compound	space group	case	observed	theory	remark	result
HfSiO₄	No. 216	-	HfSiO4 (hafnon (zircon structure), I41/amd): formation enthalpy -2050.6 kJ/mol, or -3.5422 eV/atom (298 K, drop solution calorimetry)	GGA-PBEsol	-	formation energy -3.09 eV per atom
rhombohedral Sb	R-3m	-0.5% biaxial strain in the (0001) plane	unstrained Sb (R-3m): highest zone-centre phonon 155.8 cm⁻¹ (single crystal, 7 K, femtosecond pump-probe reflectivity)	GGA-PBEsol	without LO-TO splitting	highest zone-center phonon 140 cm⁻¹
Al2PAs	R3m	-	-	MACE-MPA-0 (machine-learned potential)	-	elastic constant C44 34.75 GPa; Poisson's ratio (Hill average) 0.312; Vickers hardness (empirical estimate) 5.892 GPa; longitudinal speed of sound in a polycrystal 6.874 km/s; transverse speed of sound in a polycrystal 3.591 km/s; elastic Debye temperature 427.3 K
GeSb₂Se₄	No. 166	-	-	GGA-PBE	doubtful: it includes the strain energy of another functional's geometry	formation energy -0.01 eV per atom
Hf₂N₂S	No. 164	-	-	r2SCAN meta-GGA	-	bulk modulus 182 GPa
Sb₂Se₃	No. 12	-	Sb2Se3 (phase not stated): smallest direct gap 1.17 eV (polycrystal, stoichiometric)	HSE06 hybrid DFT	-	calculated smallest direct gap 1.087 eV
Ti₃WGe₃Si₅	No. 3	-	-	GGA-PBE	-	calculated band gap 0.00 eV
cuprite Cu₂O	-	-	highest zone-centre phonon 605 cm⁻¹ (cuprite, single crystal, infrared reflectance with Kramers-Kronig transformation)	DFT-LDA	without LO-TO splitting	highest zone-center phonon 689 cm⁻¹
ordered In₀.₂₅Al₀.₇₅Sb₀.₂₅As₀.₇₅	No. 8	-	-	PBEsol+D3(BJ)	-	calculated smallest direct gap 0.853 eV
CrB-type SrSi	-	-	-	optB88-vdW	-	density of states within about 0.2 eV of the Fermi level 0.361 states/eV per atom; Drude plasma energy (mean over directions) 2.513 eV; resistivity times mean free path, ρλ (mean over directions) 36.59 10⁻¹⁶ Ω m²
periclase (MgO)	-	+3% biaxial strain parallel to (001)	unstrained MgO (Fm-3m): band gap 7.8 eV (direct)	r2SCAN meta-GGA	-	calculated band gap 5.26 eV
ZnSn₂GeO₄	No. 8	-	-	HSE06@PBE	-	calculated smallest direct gap 2.640 eV
KLaZr2O6	Amm2	-	-	MACE-MPA-0 (machine-learned potential)	-	formation energy -3.30 eV per atom
Ge₃C	No. 160	-	-	MACE-MPA-0 (machine-learned potential)	-	volume 16.9 Å³ per atom
TaSi₅Ge₆	No. 115	-	-	GGA-PBE	-	density of states within about 0.4 eV of the Fermi level 0.307 states/eV per atom
tetragonal BaTiO3	P4mm	-	smallest direct gap 3.05 eV (tetragonal, single crystal, 298 K, from k^2 extrapolation, optical absorption edge)	r2SCAN meta-GGA	-	calculated smallest direct gap 2.612 eV
CoSbS	No. 198	-2.4% biaxial strain parallel to (001)	-	r2SCAN meta-GGA	-	energy relative to the unstrained cell 19.74 meV/atom; mean in-plane stress, positive in tension -8.200 GPa
ZnGe₂SnO₅	No. 156	-	-	SevenNet-0 (machine-learned potential)	doubtful: it includes the strain energy of another functional's geometry	formation energy -1.18 eV per atom
2H-WSe₂	-	ε = +2% along [1-100], all other strain components zero	-	PBE+D3(BJ)	doubtful	electron effective mass 0.49 electron masses
GeScSbTe₄	No. 160	+1.6% (0001) biaxial strain, out-of-plane dimension fixed	-	DFT-LDA	doubtful	density of states within about 0.2 eV of the Fermi level 0.071 states/eV per atom
WHfSi2	P-6m2	-	-	GGA-PBE	without LO-TO splitting	highest zone-center phonon 391 cm⁻¹
CrNiSb	No. 189	+0.5% biaxial strain parallel to (0001)	-	GGA-PBEsol	-	volume 15.5 Å³ per atom
La2LuAlO6	R-3	-	-	HSE06 hybrid DFT	-	calculated band gap 6.36 eV
Li₆MgI₈	No. 225	-	-	WC	doubtful: it includes the strain energy of another functional's geometry	formation energy -1.37 eV per atom
ordered Hf₀.₅Zr₀.₅N	No. 123	ε = +2% along [100], all other strain components zero	-	SevenNet-0 (machine-learned potential)	-	lowest optical phonon at the zone centre (negative if imaginary) 28.07 cm⁻¹
Sr₂HfSnO₆	No. 87	-	-	SevenNet-0 (machine-learned potential)	without LO-TO splitting	highest zone-center phonon 751 cm⁻¹
ZrSiO₄	No. 216	-	ZrSiO4 (I41/amd): Debye temperature 718 K (single crystal, from elastic constants, mean sound speed from measured single-crystal elastic constants); ZrSiO4 (phase not stated): Poisson's ratio 0.25 (298 K); ZrSiO4 (zircon, metamict): longitudinal speed of sound 8.308 km/s (single crystal, 298 K, metamict (radiation-damaged), Hill average from single-crystal elastic constants, ultrasonic pulse), transverse speed of sound 4.479 km/s (single crystal, 298 K, metamict (radiation-damaged), Hill average from single-crystal elastic constants, ultrasonic pulse)	GGA-PBEsol	-	Poisson's ratio (Hill average) 0.411; longitudinal speed of sound in a polycrystal 7.887 km/s; transverse speed of sound in a polycrystal 3.062 km/s; elastic Debye temperature 361.3 K
Ga₂AlAs₂Sb	No. 119	+1% (001) biaxial strain, out-of-plane dimension fixed	-	GGA-PBE	-	mean distance to the nearest neighbour 2.553 Å; shortest distance from Al to its first shell of neighbours 2.524 Å; longest distance from Al to its first shell of neighbours 2.524 Å
FeCo₇	No. 69	-3% biaxial strain parallel to (010)	-	GGA-PBE	-	volume 10.8 Å³ per atom
TiVO₄	No. 119	+2.25% (110) biaxial strain, out-of-plane dimension fixed	-	GGA-PBE	-	calculated band gap 0.00 eV
ordered WSe₀.₅Te₁.₅	No. 6	uniaxially strained by +3% along [010]	-	DFT-LDA	-	density of states within about 0.4 eV of the Fermi level 0.280 states/eV per atom
ordered Ga₀.₂₅Al₀.₇₅N	No. 26	Pmc21-type order, 42% pairs of dissimilar atoms	-	GGA-PBE	-	lattice constant a 3.150 Å; lattice constant b 10.91 Å; lattice constant c 5.082 Å; density 3.932 g/cm³; mean distance to the nearest neighbour 1.908 Å